crystal	symmetry	system	theory	remark	result	measured
rhombohedral lanthanum gallate	R-3c, #167	-	WC	-	theoretical bandgap 3.48 eV	LaGaO3 (orthorhombic perovskite, Pnma): band gap 4.4 eV
AlB2-type chromium diboride	P6/mmm, #191	(11-20)-plane biaxial strain: +0.75%	GGA-PBEsol	without LO-TO splitting	maximum zone-center phonon frequency (no LO-TO splitting) 949 1/cm	-
Ga7P2As5	R3m, #160	-	PET-OMAD-S (machine-learned potential)	-	ΔHf -0.33 eV atom⁻¹	-
wurtzite zinc oxide	-	(10-10)-plane biaxial strain: -2.4%	GGA-PBEsol	without LO-TO splitting	maximum zone-center phonon frequency (no LO-TO splitting) 537 1/cm	unstrained ZnO (P63mc): highest zone-centre phonon 551.7 cm⁻¹ (single crystal, 10 K, inelastic neutron scattering)